DFT results

| Compound | Symmetry | System | Theory | Remark | V/N [A^3/atom] | experimental value |
|---|---|---|---|---|---|---|
| tetragonal Li2BaSiO4 | #121 | - | r2SCAN+rVV10 | - | 12.2 | Li2BaSiO4 (P63cm): volume 12.55 Å³/atom (298 K, diffraction) |
| orthorhombic LaTiO3 | - | -1.6% uniaxial strain parallel to [001] | PET-OMAD-S (machine-learned potential) | - | 12.2 | unstrained LaTiO3 (Pnma): volume 12.52 Å³/atom (diffraction) |
| Ca5MgTe5S | Cm | -0.75% biaxial strain in the (100) plane | PBEsol | - | 28.6 | - |
| monoclinic Ca2AgBiS4 | #10 | - | r²SCAN | - | 23.0 | - |
| TiN | P63/mmc | - | SCAN+rVV10 | - | 9.8 | TiN (Fm-3m): volume 9.51 Å³/atom (diffraction) |
| tetragonal BaPd3Ge | #107 | - | r²SCAN | - | 20.7 | - |
| orthorhombic Ti2MoGe6 | #21 | -1% isotropic strain within the (001) plane | LDA | - | 14.6 | - |
| monoclinic Sn3Pb3S2Te4 | #6 | -0.5% uniaxial strain parallel to [100] | PBEsol | - | 29.7 | - |
| tetragonal Ni5SnSb | #123 | - | SevenNet-0 (machine-learned potential) | - | 14.3 | - |
| trigonal Pt4SnS6Se4 | #156 | at p = 0.5 GPa | rev-vdW-DF2 | - | 19.8 | - |
| rhombohedral LiIrSi2O6 | #146 | - | SOGGA | - | 8.5 | - |
| VNb2S3Se3 | P3m1 | - | r2SCAN+D3(BJ) | - | 20.0 | - |
| tetragonal CoPt6In | #123 | +1% isotropic strain within the (001) plane | OFR2 | not the ground state | 15.2 | - |
| hexagonal TlHF2 | #194 | - | HSE06 | - | 20.4 | - |
| orthorhombic W2Co3PtNi2 | #25 | - | PBEsol | - | 12.0 | - |
| rhombohedral SrLa2SnO6 | #148 | - | LDA | - | 15.1 | - |
| tetragonal HfOs4Zn2Ge | #123 | - | PBEsol | - | 14.3 | - |
| rhombohedral MnFeCo4Ga2 | #166 | R-3m-ordered, unlike-pair fraction 50% | r²SCAN | - | 11.6 | - |
| Ba2IrAl | R3m | - | rev-vdW-DF2 | - | 36.2 | - |
| Pt | - | - | GFN1-xTB (tight binding) | - | 17.3 | volume 15.09 Å³/atom (diffraction) |
| trigonal Ga2AlAs2Bi | #156 | - | PBEsol | - | 25.6 | - |
| orthorhombic LaInHgS3 | #63 | +0.5% uniaxial strain parallel to [100] | r²SCAN | - | 28.4 | - |
| orthorhombic Sn4CSi3 | #38 | - | r²SCAN | - | 24.3 | - |
| orthorhombic AlB4As3P2 | #42 | - | rev-vdW-DF2 | - | 19.3 | - |